When orthorhombic CsCdI2Br [Pmmm] (+2.4% uniaxial strain along [010]) is calculated with LDA, the volume is 37 A^3/atom.
We ran PBE on SrPbZr2O6 [P4/mmm] and found that its formation energy is -2.8 eV per atom.
When CuMnO2 [P-1] (at 4.5 GPa) is calculated with mBJ, the magnetization M is 0.0 μB per atom.
We ran PBEsol on trigonal ordered Sn0.25Si1.75GeC [P3m1] (at 20 GPa) (remark: doubtful: the cells may differ in a second way, such as a distortion that only some of them made, so their differences needn't come from the stated change) and found that its relative change in volume ΔV/V_0 is -14.95 %.
When tetragonal TiSi3O8 [P-4m2] (on the lattice of GeSi3O8) is calculated with r²SCAN (remark: doubtful), the electron effective mass m* is 2.19 m_e.
When cubic HfO2 [Fm-3m] (at 9 GPa) is calculated with LDA, the hole effective mass (harmonic mean over directions) is 0.708 m_e.
When Ti2Ru3RhAl2 [P4/mmm] is calculated with PBE, the electronic DOS in a window of about ±0.2 eV centered on the Fermi energy is 0.347 states/eV per atom.
We ran PBEsol on CuPt-ordered In0.5Ga0.5As [R3m] (-0.5% biaxial strain in the (0001) plane) and found that its (0001) out-of-plane strain is 0.292 %.
We ran PBE on V3Fe2Cd6Al2 [I-43m] and found that its volume is 18 A^3/atom.
When tetragonal bismuth copper oxide Bi2CuO4 [I4/mmm] is calculated with PBEsol, the volume is 14 A^3/atom. In the lab, Bi2CuO4 (P4/ncc) shows a volume of 15.03 Å³/atom (290 K, diffraction).
We ran PBE on hexagonal Ta2Nb2CN3 [P-6m2] (+1.6% biaxial strain in the (0001) plane, other dimensions held) and found that its calculated VBM–CBM gap is 0.0 eV.
We ran r²SCAN on YScInN3 [I4mm] (+4.5% biaxial strain in the (110) plane, other dimensions held) and found that its calculated minimum direct band gap is 0.724 eV.
When monoclinic InSe [C2/m] is calculated with rev-vdW-DF2, the volume is 27 A^3/atom.
We ran MACE-MPA-0 (machine-learned potential) on rhombohedral ordered Ga0.2Al0.8As0.8P0.2 [R3m] and found that its Hill shear modulus is 36.37 GPa, its E_Hill is 95.28 GPa, its stiffness matrix element C11 is 139.9 GPa, its stiffness matrix element C12 is 60.19 GPa, its stiffness matrix element C13 is 50.18 GPa and its stiffness matrix element C33 is 151.0 GPa.
When rhombohedral KAsO2 [R-3m] is calculated with MACE-MPA-0 (machine-learned potential), the stiffness matrix element C44 is 37.48 GPa, the ν_VRH is 0.260, the longitudinal wave velocity of the polycrystalline aggregate is 5.829 km/s, the transverse wave speed c_T in a polycrystalline solid is 3.321 km/s and the Debye temperature from elastic constants is 448.6 K.
When orthorhombic aluminum niobium carbide Al2NbC3 [Immm] is calculated with PET-OMAD-S (machine-learned potential), the bulk modulus B is 219 GPa.
When a sheet of CrMoO6 is calculated with rSCAN (remark: doubtful), the electron affinity (EA) is 7.7 eV.
When monoclinic La2TaSbO8 [Cm] (+2% biaxial strain in the (010) plane, other dimensions held) is calculated with PET-OMAD-S+D3(BJ) (machine-learned potential), the strain-induced change in total energy is 8.109 meV per atom and the mean in-plane normal stress in the tension-positive convention is 4.604 GPa.
We ran PET-MAD-S 1.6 (machine-learned potential) on cubic magnesium gallium carbide Mg3GaC [Pm-3m] and found that its volume is 17 A^3/atom.
We ran PBE on orthorhombic magnesium fluoride MgF2 [Imma] (started as C2/m) and found that its softest optical mode frequency at q = 0 (negative if unstable) is 42.74 cm-1 and its ε_∞ (isotropic average) is 1.588. Experimentally, MgF2 (rutile, P42/mnm) has an electronic permittivity of 1.91.
When monoclinic indium gallium aluminum arsenide InGaAlAs3 [Cm] (+1% uniaxial strain along [001]) is calculated with PBEsol, the longest center-to-vertex distance in the As coordination polyhedron is 2.639 angstrom and the strain averaged over the two transverse directions is -0.331 %.
We ran PBE on paraelectric LiNbO3 (+1.5% biaxial strain in the (0001) plane, other dimensions held) and found that its strain-induced change in total energy is 4.349 meV per atom and its mean in-plane normal stress in the tension-positive convention is 4.606 GPa.
We ran WC on tetragonal KSbF6 [P4_2/mcm] (at 10 GPa) and found that its electron effective mass m* is 0.94 m_e.
When α-cristobalite GaPO4 (-0.8% uniaxial strain along [010]) is calculated with LDA, the calculated minimum direct band gap is 4.370 eV. As measured, unstrained GaPO4 (P3121) has a band gap of 7.1 eV.